DFT results

An atomically thin sheet of TiS2I2 (space group No. 12) (2 layers) was studied in r2SCAN+D3(BJ), where its cleavage energy Ecl equals 0.23 J m⁻².
CoPd2NiGe8 (space group No. 5) was studied in DFT-r2SCAN, where its calculated electronic band gap equals 0.00 eV.
Within DFT-PBEsol, Ru2Al3 (space group No. 139) is found to have an average DOS within approximately ±0.4 eV of the Fermi level of 0.340 states/eV per atom.
Within r2SCAN+rVV10, a germanium-on-gallium substitution (Ge_Ga) (site 3 of 3) in Ga5Al2As7 (space group No. 44) (1 in 10) (remark: doubtful) is found to have a ΔE_sub of 1.66 eV.
Within DFT-PBEsol, Hf3TiMo2C4N2 (space group No. 5) is found to have an average DOS within approximately ±0.4 eV of the Fermi level of 0.358 states/eV per atom and a Γ-point frequency of the computational cell's topmost phonon branch of 682.6 cm-1.
The (1 0 1) surface plane of PdIn4 (space group No. 125) (4.3 Å film) was studied in rMS-RPBEl, where its vacuum work function equals 3.91 eV.
Within rVV10, Sn substituting for Se (site 1 of 2) in GaSe (space group P-6m2) (1 in 16) is found to have a calculated energy separation between the highest filled and lowest empty states of 0.000 eV.
Within DFT-r2SCAN, the (11-20) surface plane of dilead trioxide (space group No. 148) (5.8 Å film) is found to have an electron affinity (EA) of 4.32 eV.
Within PET-OMat-S (machine-learned potential), a neutral manganese-on-germanium antisite defect (Mn_Ge) in manganese aluminum germanide (space group No. 62) (24-atom cell, from the pure elements) is found to have a ΔEf of 0.54 eV.
La4PSb2As (space group No. 65) was studied in DFT (LDA) (remark: doubtful: it includes the strain energy of another functional's geometry), where its alloy formation enthalpy from the Cmmm parent compounds La4PAs3 and La4PSb3 equals 45.74 meV/atom.
Within PET-OMat-S (machine-learned potential), a neutral Zr interstitial in YZrZn (space group Cmcm) (36-atom cell, from the pure elements) is found to have a ΔEf of 2.85 eV.
Within DFT-r2SCAN, a sodium-on-zinc substitution (Na_Zn) in wurtzite zinc monoxide (space group No. 186) (1 in 18) is found to have a ΔE_sub of 1.62 eV.
Within DFT-PBEsol, a (001) thin film of FeCo6Ni2 (about 10 Å thick (on the ordered crystal's own axes)) is found to have a calculated electronic band gap of 0.00 eV.
Within DFT-r2SCAN, a rhodium-on-platinum substitution (Rh_Pt) in Pt2Sn3 (space group No. 194) (25% Rh) is found to have a lattice parameter a of 4.320 Å, a cell parameter along the c axis of 13.15 Å, an average distance from the dopant site to its 8 nearest neighbors of 2.746 Å and a per-atom volume change ΔV/V0 of -1.617 %.
A neutral indium monovacancy (V_In) in Ba3InS4Cl (space group No. 140) (36-atom cell) was studied in sX-LDA, where its calculated widest gap in the density of states around EF equals 1.366 eV, its calculated energy separation between the highest filled and lowest empty states equals 1.366 eV, its total spin magnetic moment of the cell equals 1 μ_B and its highest spin magnetic moment among all atomic sites equals 0.326 μ_B.
In the lab, BaCu2SnSe4 (Ama2) shows a = 11.101 Å (single crystal, 296 K, single-crystal X-ray diffraction, on the paper's own axes). barium copper tin selenide (space group No. 40) was studied in DFT-r2SCAN, where its lattice parameter a equals 11.08 Å, its unit cell dimension b equals 11.36 Å and its cell parameter along the c axis equals 6.788 Å.
Within HSEsol, a neutral bromine monovacancy (V_Br) in a sheet of CdMn2Br6 (36-atom cell) is found to have an electron affinity (EA) of 3.26 eV.
Within DFT-HSE06, RbKMgSnTe4 (space group No. 23) is found to have a formation energy of -0.87 eV atom⁻¹.
BaCuAs (space group No. 187) was studied in DFT-HSE06, where its calculated electronic band gap equals 0.67 eV.
A manganese-on-nickel substitution (Mn_Ni) in Ti2NiB2 (space group No. 127) (1 in 8) was studied in HSE12s, where its average DOS within approximately ±0.4 eV of the Fermi level equals 0.370 states/eV per atom.
Within DFT-r2SCAN, TiMoMn4 (space group No. 216) is found to have a lattice parameter a of 6.647 Å.
SrMg2Rh2 (space group No. 127) was studied in DFT-PBEsol, where its average DOS within approximately ±0.2 eV of the Fermi level equals 0.344 states/eV per atom, its G_VRH equals 37.83 GPa, its Hill-averaged Young's modulus equals 98.05 GPa, its elastic stiffness c11 equals 148.8 GPa, its elastic stiffness c12 equals 54.82 GPa and its elastic stiffness c13 equals 48.05 GPa.
Within DFT-PBEsol, Ca3Ag2F8 (space group No. 10) is found to have a calculated electronic band gap of 2.06 eV.
Within SevenNet-l3i5 (machine-learned potential), Ta5Nb3Si6 (space group No. 38) is found to have an isotropic aggregate VS of 2.087 km s⁻¹ and an elastic Debye temperature θD of 278.5 K.
The (1 0 0) surface plane of MgGaNO (space group No. 29) (14.0 Å film) was studied in HISS, where its electron affinity (EA) equals 2.50 eV.
The (100) surface of Zn5S4Te (space group I-4) (8.7 Å film) was studied in DFT-PBEsol, where its ionisation energy equals 5.70 eV.
Within optB88-vdW, a neutral silicon monovacancy (V_Si) in CaPt2ZnSi (space group No. 129) (30-atom cell) is found to have an average DOS within approximately ±0.4 eV of the Fermi level of 0.437 states/eV per atom.
Within r2SCAN+SOC, a bismuth-on-gold substitution (Bi_Au) in B11 TiAu (space group No. 129) (1 in 16) (remark: doubtful: it includes the strain energy of another functional's geometry) is found to have a ΔE_sub of 1.58 eV.
Within DFT-PBEsol, a bismuth-on-chromium substitution (Bi_Cr) (site 2 of 2) in RbCrCl3 (space group No. 15) (1 in 8) (remark: not the ground state) is found to have a ΔE_sub of 1.10 eV.
CuGa3As2Se2 (space group No. 115) was studied in AM05, where its calculated energy separation between the highest filled and lowest empty states equals 0.025 eV.
Mo substituting for Te (site 3 of 5) in In7Te10 (space group R32) (1 in 20) was studied in DFT-PBEsol, where its total spin magnetic moment of the cell equals 4 μ_B and its highest spin magnetic moment among all atomic sites equals 2.752 μ_B.
Within DFT-HSE06, a (100) thin film of MgLaY (about 8 Å thick, with In for the outermost Mg) is found to have a calculated electronic band gap of 0.00 eV.